Calculated properties

At the DFT-PBEsol level, a substitutional arsenic impurity at the tellurium site in Hg2STe (R3m) (sublattice concentration 1/7) shows a substitutional energy of 0.68 eV.
According to PET-OMAD-S (machine-learned potential), GaAlNAs (P3m1) has an average volume per atom of 16.5 Å^3/atom.
At the DFT (LDA) level, a neutral hafnium vacancy in HfTa2C3 (Immm) (30-atom cell, chemical potentials of the pure elements) shows a defect formation enthalpy ΔHf of 6.06 eV.
At the DFT-HSE06 level, MgZn2S3(11-20) surface (P3m1) (d_slab = 3.9 Å) shows an ionization potential of 6.87 eV.
At the DFT-PBE level, a neutral Li interstitial in Ge3Si3N8 (R-3m) (28-atom cell, from the pure elements) shows a defect formation enthalpy ΔHf of 2.67 eV.
According to DFT-r2SCAN, ScInO3(0001) surface (R-3) (d_slab = 9.6 Å) has a theoretical electronic band gap of 3.47 eV.
At the DFT-PBE level, a substitutional rhenium impurity at the tungsten site (site 3 of 3) in W3MoSSe7 (P3m1) (sublattice concentration 1/9) (remark: doubtful: it includes the strain energy of another functional's geometry) shows a substitutional energy of 1.52 eV.
Experiment gives Al0.75Ga0.25N (alloy, wurtzite, P63mc) a band gap of 5.25 eV (film, 300 K, deep-UV photoluminescence). At the DFT-r2SCAN level, a neutral aluminum vacancy in GaAl3N4 (P-43m) (supercell size: 32 atoms) shows a theoretical widest DOS gap near the Fermi level EF of 2.468 eV and a theoretical E_LUMO − E_HOMO of 0.753 eV.
According to DFT-PBE, the (110) surface of Ti2MnCo (P4/mmm) (8.3 Å film) (remark: doubtful) has a work function φ of 4.29 eV.
When the (110) surface of GaAs (F-43m) is measured, the electron affinity is 4.07 eV (single crystal, (110) face, photoelectric threshold minus gap). According to DFT-PBE, the (110) surface of zinc-blende GaAs (F-43m) (4.0 Å film) has an EA of 3.67 eV.
At the PBEsol+D3(BJ) level, a sheet of CdZnCl4 (C2/m) (2 layers) shows an EA of 4.04 eV.
According to PBE+D3, the (100) surface of In2GaNSb2 (I-4m2) (4.1 Å film) (remark: doubtful: it includes the strain energy of another functional's geometry) has a surface energy γ of 0.47 J/m2.
According to PET-OMat-S (machine-learned potential), chalcopyrite ZnSnP2(110) surface (I-42d) (d_slab = 6.0 Å) has a surface energy γ of 0.71 J/m2.
According to PBE+D3, diamond-cubic Ge(111) surface (19.5-Å-thick slab passivated with hydrogen) has an EA of 4.17 eV.
At the DFT-PBEsol level, a neutral Zn vacancy (site 1 of 2) in MgCd3Zn4O8 (P3m1) (32-atom cell, from the pure elements) shows a defect formation enthalpy ΔHf of 5.53 eV.
At the r2SCAN+rVV10 level, a (110)-oriented slab of AuGaAl (approx. thickness 11 Å, In instead of the outermost Al) shows a theoretical electronic band gap of 0.00 eV.